Ca<sub>4</sub>Bi<sub>4</sub>O<sub>8</sub>IBr<sub>3</sub> (No. 8) by optB88-vdW (remark: doubtful: it includes the strain energy of another functional's geometry) => ΔH<sub>f</sub> -2.29 eV per atom
TiSn<sub>2</sub>TaS<sub>8</sub> (No. 10) by rev-vdW-DF2 (remark: doubtful: it includes the strain energy of another functional's geometry) => ΔH<sub>f</sub> -0.88 eV per atom
Ta<sub>2</sub>Al (No. 140) by WC (remark: doubtful: it includes the strain energy of another functional's geometry) => ΔH<sub>f</sub> -0.13 eV per atom; vs measured: Ta2Al (P42/mnm): formation enthalpy -34.2 kJ/mol (298 K, Knudsen effusion mass spectrometry)
Cu<sub>3</sub>SbSe<sub>4</sub> (No. 121) by SG4 (remark: doubtful: it includes the strain energy of another functional's geometry) => ΔH<sub>f</sub> -0.13 eV per atom; vs measured: formation enthalpy -178 kJ/mol, or -0.231 eV per atom (at 298 K, by electromotive force measurements)
Rh<sub>5</sub>PtNi<sub>2</sub> (No. 8) by DFT-PBEsol => ΔH<sub>f</sub> 0.03 eV per atom
InGa<sub>2</sub>Al<sub>2</sub>P<sub>5</sub> (No. 119) by PET-OMAD-S (machine-learned potential) => ΔH<sub>f</sub> -0.42 eV per atom
Ag2SnTe3 (Cmc21) by r2SCAN+D3(BJ) => ΔH<sub>f</sub> -0.11 eV per atom
Li<sub>2</sub>HgSnS<sub>3</sub>Te (No. 8) by DFT (LDA) (remark: doubtful: it includes the strain energy of another functional's geometry) => ΔH<sub>f</sub> -0.73 eV per atom